Simulation summary

We ran DFT-PBEsol on Ga2AlInAs3Sb (Cm) and found that its average volume per atom is 25.4 Å³/atom.

We ran DFT (LDA) on Zn2CdSe3 (P3m1, #156) and found that its average volume per atom is 23.6 Å³/atom.

When CdZnMg4S6 (C2/m, #12) is calculated with MACE-MPA-0 (machine-learned potential), the average volume per atom is 18.1 Å³/atom.

We ran SevenNet-0 (machine-learned potential) on ScPt8 (I4/mmm) and found that its average volume per atom is 15.9 Å³/atom.

We ran DFT-PBEsol on BiBa2Na2Sb (P-4m2, #115) and found that its average volume per atom is 40.8 Å³/atom.

When AlSc3N4 (I4/mmm, #139) (under biaxial strain of -1% in the (001) plane) is calculated with DFT-r2SCAN, the average volume per atom is 10.6 Å³/atom.

We ran OFR2 on AlAu (P6_3/mmc, #194) and found that its average volume per atom is 18.1 Å³/atom.

We ran vdW-DF3-opt2 on Y2AsN (P4/mmm, #123) and found that its average volume per atom is 19.6 Å³/atom.

We ran DFT-r2SCAN on BiNiLa (F-43m, #216) and found that its average volume per atom is 25.1 Å³/atom.

When V2RuTa2N5 (P3m1, #156) is calculated with PET-OMAD-S (machine-learned potential), the average volume per atom is 9.6 Å³/atom.

We ran DFT-HSE06 on Zn4ScCa (Pmmm, #47) (under biaxial strain of -1% in the (001) plane) and found that its average volume per atom is 19.2 Å³/atom.

We ran BEEF-vdW on AgAl2Sc3Se8 (R3m, #160) and found that its average volume per atom is 24.7 Å³/atom.

When Al3PtNb2 (Cmmm, #65) is calculated with PET-OMat-S (machine-learned potential), the average volume per atom is 16.1 Å³/atom.

We ran MACE-MPA-0 (machine-learned potential) on B19 PtV (Pmma, #51) (ε_[010] = -1.6%, uniaxial) and found that its average volume per atom is 14.2 Å³/atom. Experiment gives unstrained PtV (P4/mmm) a volume of 14.08 Å³/atom (diffraction).

When In2AlN3 (P3m1) (-0.5% uniaxial strain along [0001]) is calculated with DFT-r2SCAN, the average volume per atom is 13.8 Å³/atom.

When Zr2Nb2CN3 (Cmmm) is calculated with PET-OMat-S (machine-learned potential), the average volume per atom is 11.8 Å³/atom.

We ran DFT-PBEsol on ZnTe (P6_422, #181) (ε_[0001] = +2.25%, uniaxial) and found that its average volume per atom is 25.3 Å³/atom. When unstrained ZnTe (F-43m) is measured, the volume is 28.22 Å³/atom (diffraction).

When InPd3 (R-3m, #166) is calculated with optPBE-vdW, the average volume per atom is 16.6 Å³/atom.

We ran DFT-r2SCAN on Ag2Pd3Mg (P-3m1, #164) and found that its average volume per atom is 15.9 Å³/atom.

We ran DFT-PBEsol on SrPtSeO6 (P312) and found that its average volume per atom is 13.2 Å³/atom.

When GaZr2P (R-3m, #166) is calculated with HSE12, the average volume per atom is 19.2 Å³/atom.

When CdZn2SeTe2 (P2) (+1.2% uniaxial strain along [010]) is calculated with Stillinger-Weber (force field) (remark: doubtful: it relaxed to a cell whose proportions differ from the given one's by over 8%), the average volume per atom is 26.5 Å³/atom.

We ran r²SCAN+rVV10 on CoFeSc3Mg (I4/mmm, #139) (remark: doubtful: the cells may be in different spin or electronic states, so their differences needn't come from the stated change) and found that its average volume per atom is 17.6 Å³/atom.

When NbTa2Ge2 (P4/mbm, #127) is calculated with DFT-PBEsol, the average volume per atom is 16.3 Å³/atom.